1. Nb3Ge2 (P4/mbm), (211) surface: the study of adsorption in HSE06 (starting from r2SCAN's structures) adsorption energy E_ads of H at the HSE06 level -1.21 eV, adsorption energy E_ads of N at the HSE06 level -2.24 eV, E_ads(H) − E_ads(N) (HSE06) 1.04 eV
2. MgTa2N3 (P63/mcm), dilute C solute: DFT (r2SCAN) ΔH_sol(C on N site) -0.69 eV, heat of solution of carbon on the nitrogen sublattice at the solubility limit 0.38 eV, misfit volume of substitutional carbon on the nitrogen sublattice 2.1 Å^3
3. hexagonal SrAuAs (P63/mmc, No. 194): DFT (r2SCAN) theoretical density 8.03 g cm⁻³, decomposition energy ΔE_d (compound minus competing phases) -118 meV/atom, atomization energy per atom 3.76 eV/atom, DOS at the Fermi level 0.03 per eV per atom
4. tetragonal ordered Mg0.5Cd0.5Te (P-4m2, No. 115): r2SCAN+rVV10 lowest zone-center optical phonon frequency 43 cm⁻¹, top of the phonon spectrum at Γ with the LO–TO correction applied 284 cm⁻¹
5. tetragonal NaIn7Te4Se16 (I-4, No. 82): r2SCAN+rVV10 theoretical density 5.45 g cm⁻³, decomposition energy ΔE_d (compound minus competing phases) 59 meV/atom, atomization energy per atom 3.06 eV/atom, DOS at the Fermi level 0.26 per eV per atom
6. ZnAlAsS (Pmn21): DFT (r2SCAN) mean atomic volume 21.2 Å³ per atom
7. ScCuIn2 (Cmcm), (130) surface: r2SCAN+rVV10 surface energy γ 1.10 J m⁻²
8. orthorhombic Ba2Si5N8 (Pmn21, No. 31), start: r²SCAN: G0W0@r2SCAN min. E_g^dir (G0W0, r2SCAN start) 4.69 eV, smallest vertical gap minus band gap by single-shot GW on r2SCAN orbitals 0.00 eV [lab value: optical gap = 4.43 eV (at an unstated temperature, by diffuse reflection, on a powder)]
9. rhombohedral Pd12PtCu6 (R-3, No. 148): RPBE RPBE ΔE_ads(*H) -0.46 eV, OH adsorption energy (RPBE) 0.58 eV, RPBE-calculated ΔE_ads(H) − ΔE_ads(OH) -1.04 eV
10. KSi2N3 (Cmc21): DFT (r2SCAN) ΔH_f -1.11 eV/atom
11. rhombohedral La3Mn2Sb3O14 (R-3m, No. 166), (10-11) facet: DFT (r2SCAN) (remark: may be polar) surface energy γ 1.08 J m⁻²
12. rhombohedral PtSnSi (R-3m, No. 166): DFT (r2SCAN) ΔH_f -0.43 eV/atom
13. CaLaFeMoO6 (Pc): r2SCANh mean atomic volume 12.0 Å³ per atom
14. orthorhombic RbDyCdSe3 (Cmcm, No. 63), neutral Vac_Se defect: r2SCAN+rVV10 (remark: 4f moments left out) ΔM_tot per vacancy 0.00 Bohr magnetons
15. CdZnSi2P4 (I-4): DFT (r2SCAN) B_0 88 GPa
16. stannite Cu2CdSnTe4: r2SCAN+rVV10 B_0 52 GPa